Simulation summary

Calculations on a neutral Ge vacancy defect (VGe) (site 1 of 2) in GeNO2 in Pm (calculated in a cell of 32 atoms) with DFT (LDA) yield a calculated widest gap near the Fermi level of 1.729 eV and a calculated gap between filled and empty levels of 0.989 eV.
Calculations on substitutional Cd on the vanadium site (Cd_V) in monoclinic lanthanum vanadate (1/4 substitution) with DFT (r2SCAN) yield a substitution energy of 11.48 eV.
With DFT (PBEsol), we obtain for a (0001)-oriented film of EuHg3 (around 8 Å in thickness) (remark: not the ground state) a net magnetic moment of 1.84 μB per atom.
Calculations on a neutral Pt vacancy defect (VPt) (site 3 of 7) in Ge2PdPt7Si6 in Pm (calculated in a cell of 32 atoms) with DFT (PBEsol) yield a density of states within about 0.4 eV of the Fermi level of 0.249 states/eV per atom.
Calculations on substitutional Cr on the Mg site (CrMg) in bridgmanite (magnesium metasilicate) (1/8 substitution) with hybrid DFT (HSE06) yield a calculated gap between filled and empty levels of 3.919 eV, a net spin moment of the cell of 4 μB and a largest spin moment on one atom of 3.691 μB.
Calculations on Au3TiZn3 in R-3 with hybrid DFT (HSE06) yield a net magnetic moment of 0.16 μB per atom.
With DFT (r2SCAN), we obtain for substitutional Cd on the Ga site (CdGa) (site 2 of 2) in As3BGaIn in P1 (1/4 substitution) a lattice constant a of 3.817 Å, a lattice constant b of 6.879 Å, a lattice constant c of 10.42 Å, a mean distance from the doped site to its 4 nearest neighbours of 2.575 Å and a change in volume per atom of 0.842 %.
Calculations on a neutral Zr vacancy (8-fold site) in LaZr2NbO8 in C2 (24-atom cell) with TM yield a calculated widest gap near the Fermi level of 2.834 eV and a calculated gap between filled and empty levels of 2.834 eV.
Calculations on CrB-type strontium monogermanide(001) surface in Cmcm (thickness t = 6.2 Å) with hybrid DFT (HSE06) yield a calculated band gap of 0.00 eV.
Calculations on hcp silver(10-11) surface in P63/mmc (thickness t = 6.6 Å) with BEEF-vdW yield a calculated band gap of 0.00 eV. In experiments on bulk Ag (Fm-3m), the band gap is 0 eV (a metal, no gap).
With DFT (LDA), we obtain for the (311) surface of Po in Pm-3m (7.0 Å film) a work function of 5.19 eV.
With r2SCAN+D3(BJ), we obtain for a neutral Cu vacancy defect (VCu) (9-fold site) in Cu2HfSe3 in P21/m (calculated in a cell of 24 atoms) a mean outward shift of the defect site's first shell of neighbours of -0.042 Å and a largest shift of a host atom of 0.141 Å.